Within PBEsol, Ba2PbSn3O9 [P4/mmm] (+1% uniaxial strain along [100]) is found to have a computed direct band gap of 1.282 eV.

mullite-type Al₄Bi₂O₉ was studied in PBE+D3(BJ), where its computed direct band gap equals 2.717 eV.

Within vdW-DF-C09, TiCoCuO₄ [Imma, No. 74] ((001) plane strained biaxially by -0.5%) is found to have a computed direct band gap of 0.553 eV.

Within GW (G0W0 from PBE), HfGeO₄ [Pc, No. 7] is found to have a computed direct band gap of 5.853 eV.

LuCsC₂O₆ [C2/c, No. 15] (under an applied pressure of 20 GPa) was studied in MS2, where its computed direct band gap equals 5.146 eV.

Within r2SCAN+D3(BJ), Sn₂LaKO₆ [P4/mmm, No. 123] is found to have a computed direct band gap of 2.276 eV.

Within r2SCAN, Al₄GaBN₆ [P3m1, No. 156] is found to have a computed direct band gap of 4.093 eV.

WS₂ [P6₃/mmc, No. 194] (under uniaxial strain of +4.5% in the [11̄00] direction) was studied in LDA, where its computed direct band gap equals 1.552 eV. As measured, WS2 (P63/mmc) has a smallest direct gap of 1.97 eV (roughly, as the A exciton's energy, at an unstated temperature, by spectroscopic ellipsometry, on exfoliated multilayer flakes).

Within optB88-vdW, GeSi2 [Cm] (-0.8% uniaxial strain along [010]) is found to have a computed direct band gap of 0.498 eV.

Within WC, Sn5S7Se3 [P3m1] (P3m1 order with 30% unlike pairs) is found to have a computed direct band gap of 1.018 eV.

Within PBEsol, MgTaNbO6 [P42nm] (+1.5% biaxial strain in the (001) plane) is found to have a computed direct band gap of 2.455 eV.

Within PBEsol, a sheet of GaS (+6% uniaxial strain in its plane, at right angles to a shortest lattice vector) is found to have a computed direct band gap of 2.169 eV.

Within PBEsol, a two-dimensional crystal of SnSSe (uniaxial strain of +2.4% parallel to the shortest primitive vector, no Poisson relaxation) is found to have a computed direct band gap of 1.358 eV.

Within LDA, Ti₂ZrSnO₈ [Pmm2, No. 25] is found to have a computed direct band gap of 2.315 eV.

cubic perovskite ZrPbO₃ was studied in TPSS, where its computed direct band gap equals 2.430 eV.

Within HSE06@PBE, Al₂GaN₃ [Cm, No. 8] (39% unlike-species pairs, Cm ordering) is found to have a computed direct band gap of 4.404 eV. When Al2GaN3 (alloy, P63mc) is measured, the band gap is 4.87 eV (film, optical transmittance and reflectance).